First-principles data

HSE06 gives Cs2SnZn2Te4 (cesium tin zinc telluride) (C2/m, monoclinic) a formation energy of -0.76 eV per atom. evGW0@PBEsol gives LaPbSbO6 (P312) (at 10 GPa) a theoretical band gap of 4.12 eV. revTPSS predicts that Co2Si (cobalt silicide) (P-62m, hexagonal) has a net magnetic moment of 0.61 μB per atom. r2SCAN gives LuTeF (R-3m, rhombohedral) (remark: without LO-TO splitting) a highest zone-center phonon frequency of 437 cm⁻¹. HSEsol gives CaZrCu2 (P4/mmm) (on the lattice of CaZrIr2) a theoretical band gap of 0.00 eV. PBEsol gives Ag8In3Sn (Imm2) a volume of 18.5 Å³ per atom. HSE06 predicts that Pb2Cd3S3Te2 (R3m, rhombohedral) has a formation energy of -0.51 eV per atom. SCAN gives FrPtH2 (francium platinum hydride) (Cmcm, orthorhombic) a density of states within about 0.4 eV of the Fermi level of 0.129 states/eV per atom. HSE06 predicts that BaSr5Ni2O8 (C2) has a volume of 16.0 Å³ per atom. r2SCAN predicts that Ga3In2N4Sb (Cm, monoclinic) has a density of states within about 0.2 eV of the Fermi level of 0.090 states/eV per atom. PBEsol gives luzonite-type InGa3N4 (uniaxial [110] strain of -1%) a volume of 12.3 Å³ per atom. PBEsol predicts that TaAu5 (C2/m) (+3% biaxial strain in the (001) plane, other dimensions held) (remark: without LO-TO splitting) has a highest zone-center phonon frequency of 142 cm⁻¹. PBEsol+DMFT gives LaCoSi2 (lanthanum cobalt silicide) (Cmcm, orthorhombic) a largest lasting moment of a d shell in the paramagnet of 0.377 μB, a largest instantaneous moment of a d shell of 1.413 μB and a mass enhancement of the quasiparticles of 1.570. HSE06 gives LaFe2Ge2 (I4/mmm) (+1.6% uniaxial strain along [100]) a theoretical band gap of 0.00 eV. In the lab, unstrained LaFe2Ge2 (I4/mmm) shows a band gap of 0 eV (a metal, no gap). r2SCAN predicts that Zn4Si (zinc silicide) (I-42m, tetragonal) (lattice parameters set to Au4Si values) has a mean distance to the nearest neighbour of 2.535 Å and a mean distance from the Zn site to its 2 nearest neighbours of 2.539 Å. r2SCAN gives La3LuO6 (P3m1) (+2.4% uniaxial strain along [0001]) a volume of 15.7 Å³ per atom.